Computed values

compound; space group; system; functional; calculated E_gap [eV]; expt.
(11-20) SrPbF4 surface; R-3m; t_film = 6.3 Å; HSE06@PBE; 5.83; -
(11-20) InGaAsSb surface; R3m; t_film = 4.4 Å; PBEsol; 1.31; -
WMo; Imma; (010) surface, 6.7 Å film; PBEsol; 0.00; -
NiFe; -; (110) film, about 9 Å thick ({100} on the underlying cubic axes), with Cu for the outermost Fe; LDA; 0.00; -
Tl2AlInSe4; I-42m; -; HSE03; 0.88; -
(11-20) InAlO3 surface; R3m; t_film = 9.8 Å; PBE; 1.30; -
(10-10) dhcp Pd surface; -; t_film = 4.7 Å; rSCAN; 0.00; bulk Pd (Fm-3m): band gap 0 eV (a metal, no gap)
Ag2Se; Cmcm; -; HSE06@PBE; 1.25; Ag2Se (P212121): band gap 0.2 eV (polycrystal)
KAgO2; P21/c; (010) surface, 7.4 Å film; HSE06@PBE; 1.58; -
Ta2W4C3N3; Cm; -; PBEsol; 0.00; -
K4BePAs; R3m; (11-20) surface, 8.5 Å film; HSE06; 0.71; -
(11-20) CoAg surface; P-6m2; t_film = 4.1 Å; PBE; 0.00; -